DFT results

crystal, symmetry, system, method, remark, valence band maximum below the vacuum level [eV], measured
sinoite (disilicon dinitride oxide), -, "(010) face, 11.0 Å thick", HSEsol, -, 7.58, -
phenacite-type germanium nitride, -, "(0001) face, 7.8 Å thick", DFT-LDA, -, 6.18, -
orthorhombic cesium lead bromide, -, "(010) face, 9.1 Å thick", DFT-LDA, -, 5.88, CsPbBr3 (Pnma): ionisation energy = 5.8 eV (film)
akimotoite (MgSiO3), R-3, "(0001) surface, 18.3 Å film", DFT (PBEsol), -, 5.18, -
CdCl2, -, "Se substituting for Cl in a sheet, 1 in 24", r2SCAN meta-GGA, doubtful, 7.56, -
ordered K0.5Li0.5AuS, Amm2, "(010) face, 5.9 Å thick", HSE06@PBE, "doubtful: the cells may differ in a second way, such as a distortion that only some of them made, so their differences needn't come from the stated change", 5.41, -
Cd4HgS5, R3m, "(11-20) surface, 8.3 Å film", PBEsol+D3(BJ), -, 5.79, -
GaAl2N3, -, "(010) film, about 14 Å thick ({110} on the underlying cubic axes), with In for the outermost Al", DFT (PBE), -, 4.52, -
K5Ba2Sb3, I4/mmm, "(100) face, 11.6 Å thick", HSEsol, -, 2.66, -
zirconium silicate, -, "(001) thin film, thickness of about 13 Å, with substitution of the outermost O by S", DFT (PBEsol), -, 5.96, -
cesium hexachlorogermanate, Fm-3m, "(111) face, 17.1 Å thick", LAK, -, 6.95, -
ordered GaAs0.5P0.5, Cm, "(010) face, 5.9 Å thick", PBE+D3(BJ), -, 5.46, -
lithium nitride hydride, I4_1/a, "(110) face, 6.8 Å thick", LAK, -, 3.44, -
zinc-blende SiGe, F-43m, "(110) surface, 7.9 Å film, hydrogen-capped", HSEsol, -, 5.02, -
gallium antimonide, -, "(110) face, 4.3 Å thick", DFT (PBE), -, 4.66, "ionisation energy = 4.79 eV (single crystal, (110) face, 1x1 surface)"
In3P2Sb, I-4m2, "(100) face, 4.3 Å thick", DFT (PBEsol), -, 4.75, -